Simulation summary

Q: What does MACE-MPA-0 (machine-learned potential) give for CoNiCu2 [Pmm2]?
A: The K0 is 160 GPa.

Task: estimate the PET-OMAD-S (machine-learned potential) result for RuCuGa [I4mm].
Answer: K0 183 GPa

Q: What does PET-MAD-S 1.6 (machine-learned potential) give for InGaNAs [P3m1, trigonal]?
A: The K0 is 90 GPa.

Q: What does PET-OMat-S (machine-learned potential) give for NiCo₂RuSi₈ [Cm, monoclinic]?
A: The K0 is 155 GPa.

Q: What does PET-OMat-S (machine-learned potential) give for AuNiMn₂ [P4/mmm, tetragonal]?
A: The K0 is 150 GPa.

Task: estimate the DFT (PBEsol) result for ordered Si₀.₅Sn₀.₅ [Fm-3m, cubic].
Answer: K0 75 GPa

When InSe (phase not stated) is measured, the bulk modulus is 24 GPa.
Q: What does PBE+D3 give for β-InSe [P63/mmc]?
A: The K0 is 27 GPa.

As measured, ZrSrO3 (Pnma) at ambient pressure has a bulk modulus of 157 GPa (powder, quoted from McKnight et al. and Knight and Bull).
Task: estimate the DFT (PBEsol) result for cubic ZrSrO₃ [Pm-3m, cubic] (at a pressure of 4.5 GPa).
Answer: K0 184 GPa

Task: estimate the PET-OMat-S (machine-learned potential) result for Ta₅ZrC₆ [P-3m1, trigonal].
Answer: K0 292 GPa

Task: estimate the MACE-MPA-0 (machine-learned potential) result for LiLaCdP2 [Pmmm].
Answer: K0 62 GPa

When HgTe (F-43m) is measured, the bulk modulus is 42.3 GPa (zincblende).
Task: estimate the DFT (PBE) result for HgTe [F-43m, cubic].
Answer: K0 35 GPa

Q: What does DFT (PBEsol) give for ZnBeSeTe [P3m1, trigonal]?
A: The K0 is 60 GPa.

Task: estimate the MACE-MPA-0 (machine-learned potential) result for NaLiVNbS6 [R3].
Answer: K0 24 GPa

Task: estimate the SevenNet-0 (machine-learned potential) result for GdMn2AlAs [I4mm].
Answer: K0 88 GPa

As measured, Th (Fm-3m) has a bulk modulus of 54.3 GPa (measurement temperature between 1 and 300 K).
Task: estimate the DFT-LDA result for α-Th (initialized in the I4/mmm phase).
Answer: K0 63 GPa

Q: What does SevenNet-0 (machine-learned potential) give for Ga₂Sc₂YN₅ [Immm, orthorhombic]?
A: The K0 is 197 GPa.

Q: What does DFT (PBEsol) give for InZn₂Zr [P4/mmm, tetragonal]?
A: The K0 is 105 GPa.

Task: estimate the SevenNet-0 (machine-learned potential) result for Zn₃Cd₂Mg₂O₇ [R3m, rhombohedral].
Answer: K0 110 GPa

Task: estimate the PET-OMat-S+D3(BJ) (machine-learned potential) result for WMoTe4 [P-6m2].
Answer: K0 51 GPa

Task: estimate the PET-OMAD-S (machine-learned potential) result for ZrMoN2 [R-3m].
Answer: K0 282 GPa

Q: What does DFT-LDA give for ordered Sc₀.₅In₀.₅N [R-3m, rhombohedral]?
A: The K0 is 210 GPa.

Task: estimate the MACE-MPA-0 (machine-learned potential) result for Hf3MoN2 [Amm2].
Answer: K0 226 GPa

Task: estimate the SevenNet-0+D3(BJ) (machine-learned potential) result for AlLuLa₂O₆ [R-3, rhombohedral].
Answer: K0 161 GPa

Task: estimate the GFN1-xTB (tight binding) result for ZrPtS2Se2 [P2/m] (remark: doubtful: it relaxed to a cell whose proportions differ from the given one's by over 8%).
Answer: K0 44 GPa